Simulation summary

When Y3ZnIn2Al3 in P-62m is calculated with DFT (PBEsol), the theoretical electronic band gap is 0.00 eV.
We ran hybrid DFT (HSE06) on SrTi2C2 in I4/mmm and found that its theoretical electronic band gap is 0.00 eV.
When Ga3AlP3N in R3m is calculated with HISS+SOC, the theoretical direct gap E_g,dir is 1.304 eV and the reciprocal of the direction-averaged inverse hole effective mass is 0.297 m0.
We ran DFT (PBEsol) on Rb2KTcO4 in I-4 (P = 10 GPa) (remark: doubtful) and found that its mean clamped-ion dielectric constant is 3.847 and its polarization-averaged long-wavelength refractive index is 1.962.
When rock-salt ScN (-3% biaxial strain parallel to (110)) is calculated with DFT (r2SCAN), the lowest zone-centre optic mode frequency (negative when imaginary) is 296.5 1/cm.
We ran rVV10 on MgTe in R-3m (+2% uniaxial strain along [11-20], other dimensions held) and found that its E_strained − E_unstrained is 2.079 meV per atom and its applied uniaxial stress (σ > 0 for tension) is 0.991 GPa.
In the lab, unstrained Ta2O5 (Amm2) shows a band gap of 4.0 eV (powder, diffuse reflectance). We ran hybrid DFT (HSE06) on Ta2O5 in Cmmm (sheared by +2.4% between the [100] and [010] axes) and found that its theoretical direct gap E_g,dir is 4.255 eV.
We ran PET-OMat-S (machine-learned potential) on TaNi6Ga in P-6m2 and found that its compression modulus is 200 GPa.
We ran bond-order (force field) on ZnCd2Te3 in Cmc21 and found that its mean atomic volume is 31.7 Å3/atom.
In experiments on In0.25Ga0.75Sb (alloy, F-43m), the band gap is 0.5 eV (polycrystal, 300 K, electrical and optical). We ran HISS on ordered In0.25Ga0.75Sb in Cm and found that its theoretical electronic band gap is 0.78 eV.
When TiNbN2 in Pmma is calculated with DFT (PBEsol), the mean atomic volume is 9.9 Å3/atom.
We ran r2SCAN+rVV10 on Mg2CdZnSe4 in Amm2 and found that its mean atomic volume is 25.7 Å3/atom.
When LaLi4Ag2 in I4/mmm (constrained to the LaPd4Ag2 lattice) is calculated with SCAN, the electronic DOS in a window of about ±0.2 eV centered on the Fermi energy is 0.564 states/eV per atom.
We ran DFT (PBEsol) on Sr5MgS6 in C2/m and found that its transverse sound velocity v_t of the polycrystalline aggregate is 3.074 km s⁻¹ and its elastic Debye temperature θ_D is 346.8 K.
We ran CAM-B3LYP on ordered Sc0.8Ga0.2N in R-3m and found that its mean atomic volume is 10.9 Å3/atom.
When Ag2Ga2SSe3 in R3m is calculated with r2SCAN+D3(BJ), the mean atomic volume is 22.4 Å3/atom.
When PtNi5 in P-6m2 (-0.75% biaxial strain parallel to (0001)) is calculated with MEAM (force field), the lowest zone-centre optic mode frequency (negative when imaginary) is 56.90 1/cm.
We ran HISS on YMn2Pb2 in I4/mmm (remark: not the ground state) and found that its mean atomic volume is 25.2 Å3/atom.
We ran Stillinger-Weber (force field) on ordered HgSe0.6Te0.4 in R3m and found that its elastic modulus C44 is 15.01 GPa, its Poisson's ratio (Voigt–Reuss–Hill average) is 0.344, its polycrystalline longitudinal sound velocity is 2.896 km s⁻¹, its transverse sound velocity v_t of the polycrystalline aggregate is 1.411 km s⁻¹ and its elastic Debye temperature θ_D is 151.4 K.
When IrSi2 in Fm-3m is calculated with DFT (r2SCAN), the mean atomic volume is 15.2 Å3/atom.
When LaLuCu2O2Se2 in P4mm (+2% biaxial strain parallel to (100)) is calculated with TASK, the theoretical electronic band gap is 2.01 eV.
When HfAuIn in P4/nmm is calculated with TM, the mean atomic volume is 20.5 Å3/atom.
Experiment gives GaP (P63mc) a band gap of 2.19 eV (nanostructure, film, 10 K, photoluminescence excitation). When wurtzite GaP in P63mc (-0.75% biaxial strain in the (11-20) plane) is calculated with DD-RSH-CAM, the theoretical electronic band gap is 2.07 eV.
We ran DFT-LDA on 1T-HfSe2 (-1.6% uniaxial deformation along [1-100]) and found that its mean atomic volume is 22.9 Å3/atom.
When PbB2SiO6 in R-3 (constrained to the PbB2GeO6 lattice) is calculated with r2SCAN+rVV10, the theoretical direct gap E_g,dir is 5.038 eV.
When Ba2CaLaSb2 in P-4m2 (constrained to the Ba2CaScSb2 lattice) is calculated with PET-MAD-S 1.6 (machine-learned potential) (remark: without LO-TO splitting), the highest-frequency Γ mode without LO–TO splitting is 179 1/cm.
We ran DFT (PBEsol) on ZnMnSn in P4/nmm (remark: not the ground state) and found that its net magnetic moment μ is 0.73 μB/atom.
When CdMgZnTe3 in Cc is calculated with DFT (r2SCAN), the theoretical density is 4.994 g/cm^3, the mean nearest-neighbour (NN) spacing is 2.707 angstrom, the unit-cell parameter a is 7.803 angstrom, the lattice constant b is 13.56 angstrom, the lattice parameter c is 7.785 angstrom and the β (conventional cell) is 109.2 °.
We ran hybrid DFT (HSE06) on Cs2SrF4 in I4/mmm (-0.5% biaxial strain parallel to (001)) and found that its theoretical direct gap E_g,dir is 7.676 eV, its E_strained − E_unstrained is 0.258 meV per atom and its mean in-plane stress σ_∥ (positive = tensile) is -0.341 GPa.
When MoRu2Ni in P4/mmm is calculated with MACE-MPA-0 (machine-learned potential), the lowest zone-centre optic mode frequency (negative when imaginary) is 92.87 1/cm.
When Zn3CoN in P4/mmm (-1% uniaxial strain along [001]) is calculated with DFT-LDA, the net magnetic moment μ is 0.07 μB/atom.
We ran DFT (PBEsol) on Y2CrN3 in C2/m and found that its mean atomic volume is 12.6 Å3/atom.